Computed values

formula; symmetry; theory; volume [Å³ per atom]; observed
WYBa3As5; P-1, no. 2; DFT (r2SCAN); 31; -
TiAgS2; R-3m, no. 166; r2SCAN+rVV10; 19; -
ZrN; P63/mmc; DFT (r2SCAN); 12; ZrN (Fm-3m): volume = 11.99 Å³/atom (diffraction)
YMnC; P42/nnm; DFT (r2SCAN); 17; -